Simulation summary

- Ca4YSb3 (P-31m): DFT (r2SCAN) bulk elastic modulus 43 GPa
- AlTaO₄ (P4̄2₁m, tetragonal), (101)-oriented surface: DFT (r2SCAN) adsorption energy of intact H₂ (r²SCAN) -0.23 eV
- CaZn3Al2 (P6/mmm): DFT (r2SCAN) D_calc 4.51 g cm⁻³, ΔE vs. competing phases 92 meV/atom, cohesive energy Ec 2.49 eV atom⁻¹, DOS at the Fermi level 0.29 per eV per atom
- La₅Ta₂O₁₂ (C2/m, monoclinic): DFT (r2SCAN) shear modulus of elasticity 56 GPa, elastic modulus (E) 148 GPa
- (C2F4)5(C2IF3) (P1): rev-vdW-DF2 ΔHf -1.11 eV atom⁻¹
- Ca₄Ir₃ (I4̄3d, cubic): DFT (r2SCAN) (remark: the magnetic order is undecided) net magnetization 0.14 μ_B/atom
- Bi₂ZnO₄ (Ccce, orthorhombic): r2SCAN+D4 calculated E_gap 1.66 eV
- cubic BaSnO₃ (Pm3̄m, cubic): hybrid DFT (HSE06) calculated minimum vertical gap between the valence and conduction bands 2.93 eV, calculated band gap including spin-orbit coupling 2.49 eV; vs measured: smallest direct gap 3.1 eV (cubic perovskite, single crystal, optical transmission), band gap 3.1 eV (perovskite)